HfWN2(11-20) surface (P-6m2) (5.9 Å film) was studied in DFT (r2SCAN) (remark: doubtful: it includes the strain energy of another functional's geometry), where its surface energy equals 2.68 J/m².

P substituting for Si in Si (R-3m) (under -2.4% of biaxial strain in the (111) plane, 1 in 32) was studied in DFT (PBEsol), where its substitution energy equals -0.04 eV.

LuAgSe2 (P212121) was studied in DFT (r2SCAN), where its volume equals 24.0 Å³ per atom.

Within rigid-ion Morse (force field), cubic perovskite strontium tin oxide is found to have a volume of 13.5 Å³ per atom. When SrSnO3 (Pnma) is measured, the volume is 13.07 Å³/atom (diffraction).

Within DFT (PBE), a neutral germanium monovacancy (V_Ge) in TiGeO4 (Cmmm) (24-atom cell) is found to have a net spin moment of the cell of 4 μB.

Within DFT (r2SCAN), ordered MgS0.5Se0.5(11-20) surface (R3m) (10.3 Å film) is found to have an ionization potential of 6.41 eV.

A (100) film of Ag3Sn (about 7 Å thick, with Pd for the outermost Ag) was studied in DFT (PBE) (remark: doubtful), where its work function equals 4.50 eV.

Within DFT (PBE), ZnIn2 (I4/mcm) is found to have a bulk modulus of 41 GPa.

Within PET-OMat-S (machine-learned potential), CaFe2PAs(100) surface (I4mm) (5.9 Å film) is found to have a surface energy of 1.44 J/m².

Within DFT (r2SCAN), a substitutional gallium atom (Ga_Sn) in α-elemental tin (Fd-3m) (1 in 32) is found to have a lattice constant a of 6.537 Å, a mean distance from the doped site to its 4 nearest neighbours of 2.667 Å and a change in volume per atom of -1.407 %.

Zr2Si (I4/mcm) was studied in PET-OMat-S (machine-learned potential), where its formation energy equals -0.79 eV per atom. As measured, it has a formation enthalpy of -210 kJ/mol, or -0.724 eV/atom (298 K).

The (11-20) surface of Ga13C2 (R-3m) (7.6 Å film) was studied in DFT (PBEsol), where its mean distance to the nearest neighbour equals 2.188 Å, its distance between the film's outermost nuclei equals 6.826 Å and its shortest distance between two atoms equals 1.982 Å.